Computed values

As measured, Si (Fd-3m) has a volume of 20.02 Å³/atom (diffraction). With PET-OMAD-S (machine-learned potential), we obtain for β-tin Si (I41/amd) a volume of 15.0 Å³/atom.
Calculations on HfNb2CN2 (P3m1) (-2% biaxial strain in the (11-20) plane) with r2SCAN yield a density of states within about 0.2 eV of the Fermi level of 0.389 states/eV per atom, an energy relative to the unstrained cell of 16.61 meV/atom and a mean in-plane stress, positive in tension of -12.20 GPa.
With r2SCAN, we obtain for In4BP5 (Cm) ((001) biaxial strain, ε = +2%) a calculated band gap of 0.52 eV.
Calculations on Na6ZnCd2 (C2/m) with PET-MAD-S 1.6 (machine-learned potential) yield a lowest optical phonon at the zone centre (negative if imaginary) of 36.03 cm⁻¹.